1T-NbSe2 (P-3m1), +0.75% uniaxial strain along [1-100] | DFT-LDA | electronic density of states near the Fermi level (within about 0.2 eV) 0.533 states/eV per atom | ⟨v_F⟩ 5.260 10⁵ m/s | strain energy 0.446 meV atom⁻¹ | uniaxial stress (+ tensile, − compressive) 1.010 GPa
VSnS2Se2 (P-3m1, #164) | DFT-LDA | electronic density of states near the Fermi level (within about 0.2 eV) 0.362 states/eV per atom | spin polarization near E_F 12.61 % | max. atomic spin moment m_s 0.661 μB
ScTiMn4 (F-43m, #216) | r2SCAN meta-GGA (remark: doubtful) | volume per atom 17 A^3/atom
Sr4N2HCl (R-3m) | r2SCAN meta-GGA | electron effective mass m* 0.81 m₀
Hg2Tl4ClF3 (C222, #21) | DFT (PBEsol) | volume per atom 26 A^3/atom
B11 TiAu | HSE12 | volume per atom 17 A^3/atom; vs measured: TiAu (Pm-3m): volume = 17.23 Å³/atom (diffraction)
HfAg2 (P6/mmm) | DFT-LDA | electronic density of states near the Fermi level (within about 0.2 eV) 0.574 states/eV per atom | ⟨v_F⟩ 5.491 10⁵ m/s
KNa2CdH5 (Immm) | DFT (PBEsol) | E_form -0.1 eV atom⁻¹
ordered In0.75Ga0.25P0.5Sb0.5 (Cm, #8) | SG4 | bulk modulus B 55 GPa
ordered Ga0.75Al0.25P0.25As0.75 (Pmm2, #25), -1.5% equibiaxial strain in (001) | optB86b-vdW | volume per atom 22 A^3/atom
ScRh2Ag (P4/mmm) | r2SCAN meta-GGA | basal-plane resistivity scaling figure of merit (ρ_0λ) 6.742 10⁻¹⁶ Ω m² | ρλ along the c-axis 10.05 10⁻¹⁶ Ω m²
KAlSeTe (I212121, #24) | PET-MAD-S 1.6 (machine-learned potential) | volume per atom 33 A^3/atom